Calculated properties

1. tetragonal Sr<sub>3</sub>Fe<sub>2</sub>O<sub>5</sub>Br<sub>2</sub> (space group I4/mmm): r²SCAN+U+rVV10 largest local moment 3.75 μB, μ<sub>0M</sub> 0.00 T, E(lowest non-FM order) − E(FM) -299 meV per magnetic atom [observed: ordered moment = 4.08 μB (for Fe, 4 K, neutron powder diffraction)]
2. monoclinic Cu<sub>3</sub>MnO<sub>5</sub> (space group C2/m): DFT-r2SCAN largest local moment 2.49 μB, μ<sub>0M</sub> 0.50 T, E(lowest non-FM order) − E(FM) 8.8 meV per magnetic atom
3. orthorhombic FePd<sub>3</sub>B (space group Pnma): DFT-r2SCAN largest local moment 3.44 μB, μ<sub>0M</sub> 0.00 T, absolute spin polarisation at the Fermi level 0.0 %, E(lowest non-FM order) − E(FM) -7 meV per magnetic atom
4. trigonal TlFe(SeO<sub>4</sub>)<sub>2</sub> (space group P321): DFT-r2SCAN largest local moment 3.97 μB, μ<sub>0M</sub> 0.31 T, E(lowest non-FM order) − E(FM) 0.0 meV per magnetic atom
5. MgMnZn4 (space group F-43m): DFT-r2SCAN largest local moment 4.12 μB, μ<sub>0M</sub> 0.00 T, absolute spin polarisation at the Fermi level 0.0 %, E(lowest non-FM order) − E(FM) -83 meV per magnetic atom
6. tetragonal Li<sub>6</sub>CoO<sub>4</sub> (space group P4<sub>2</sub>/nmc): DFT-r2SCAN (remark: the magnetic order is undecided) largest local moment 2.39 μB, μ<sub>0M</sub> 0.36 T
7. monoclinic AgFe(SO<sub>4</sub>)<sub>2</sub> (space group C2/m): DFT-r2SCAN largest local moment 3.93 μB, μ<sub>0M</sub> 0.00 T, E(lowest non-FM order) − E(FM) -17 meV per magnetic atom
8. monoclinic Fe2PtCl8 (space group C2/m): r²SCAN+U+rVV10 largest local moment 3.83 μB, μ<sub>0M</sub> 0.00 T, E(lowest non-FM order) − E(FM) -6 meV per magnetic atom
9. UAu5 (space group F-43m): DFT-r2SCAN largest local moment 2.71 μB, absolute spin polarisation at the Fermi level 12 %
10. cubic K<sub>2</sub>NaCrF<sub>6</sub> (space group Fm-3m): DFT-PBE largest local moment 2.37 μB, μ<sub>0M</sub> 0.00 T, E(lowest non-FM order) − E(FM) 0.0 meV per magnetic atom
11. orthorhombic KOsSbO<sub>6</sub> (space group Imma): DFT-r2SCAN (remark: the magnetic order is undecided) largest local moment 0.72 μB, μ<sub>0M</sub> 0.00 T, absolute spin polarisation at the Fermi level 0.0 %, E(lowest non-FM order) − E(FM) -3 meV per magnetic atom
12. LiFeF4 (space group P-1): DFT-r2SCAN largest local moment 3.99 μB, μ<sub>0M</sub> 0.00 T, E(lowest non-FM order) − E(FM) -119 meV per magnetic atom
13. rhombohedral FeAl<sub>3</sub>O<sub>6</sub> (space group R32): r²SCAN+U largest local moment 3.92 μB, μ<sub>0M</sub> 0.00 T, E(lowest non-FM order) − E(FM) -172 meV per magnetic atom
14. trigonal VNiSb<sub>2</sub> (space group P-3m1): r²SCAN+rVV10 largest local moment 2.19 μB, μ<sub>0M</sub> 0.00 T, absolute spin polarisation at the Fermi level 0.0 %, E(lowest non-FM order) − E(FM) -65.9 meV per magnetic atom
15. CrP2O6 (space group C2/m): r²SCAN+U largest local moment 2.96 μB, μ<sub>0M</sub> 0.00 T, E(lowest non-FM order) − E(FM) -223 meV per magnetic atom
16. trigonal La<sub>3</sub>CoO (space group P-3m1): DFT-r2SCAN largest local moment 1.54 μB, μ<sub>0M</sub> 0.11 T, absolute spin polarisation at the Fermi level 32 %, E(lowest non-FM order) − E(FM) 40.6 meV per magnetic atom